Comparing methods with experiment: volume

C7H6BrN3O (P-1)
- calculated, r2SCAN+rVV10: 10.41 Å³/atom
- lab: 11.09 Å³/atom (293 K, diffraction)

C12H12Eu2O16 (P-1)
- calculated, r2SCAN+rVV10: 10.21 Å³/atom
- lab: 10.53 Å³/atom (296 K, diffraction)

TaMoN (P4/nmm)
- calculated, LDA: 11.92 Å³/atom
- calculated, SevenNet-l3i5 (machine-learned potential): 12.55 Å³/atom
- calculated, PBEsol: 12.16 Å³/atom
- calculated, PBE: 12.49 Å³/atom
- calculated, r2SCAN: 12.33 Å³/atom
- calculated, optB88-vdW: 12.53 Å³/atom
- calculated, PET-OMat-S (machine-learned potential): 12.53 Å³/atom
- calculated, HSE06: 12.18 Å³/atom
- lab: 12.34 Å³/atom (diffraction)

C10H8O4N6 (P-1)
- calculated, r2SCAN+rVV10: 10.1 Å³/atom
- lab: 10.57 Å³/atom (100 K, diffraction)

C8H6ClN3O (P-1)
- calculated, r2SCAN+rVV10: 10.18 Å³/atom
- lab: 10.88 Å³/atom (296 K, diffraction)

C8H6N2S6 (P21/c)
- calculated, r2SCAN+D3(BJ)-ATM: 13.58 Å³/atom
- calculated, HSE06+D3: 14.19 Å³/atom
- calculated, r2SCAN+D3(BJ): 13.4 Å³/atom
- calculated, HSE06+D3(BJ): 13.38 Å³/atom
- calculated, PET-OMat-S+D3(BJ) (machine-learned potential): 12.96 Å³/atom
- calculated, rVV10: 13.3 Å³/atom
- calculated, r2SCAN+rVV10: 13.25 Å³/atom
- lab: 13.60 Å³/atom (150 K, diffraction)

RbNdP4O12 (P21/c)
- calculated, r2SCAN: 14.05 Å³/atom
- lab: 13.86 Å³/atom (diffraction)

AgOCN (P21/m)
- calculated, HSE06+D3: 15.97 Å³/atom
- calculated, r2SCAN+D3(BJ): 14.19 Å³/atom
- calculated, optB86b-vdW: 14.99 Å³/atom
- calculated, LDA: 13.3 Å³/atom
- calculated, PET-MAD-S 1.6+D3(BJ) (machine-learned potential): 14.05 Å³/atom
- calculated, r2SCAN+D3(BJ)-ATM: 14.35 Å³/atom
- calculated, rev-vdW-DF2: 14.95 Å³/atom
- calculated, r2SCAN: 14.87 Å³/atom
- lab: 14.89 Å³/atom (diffraction)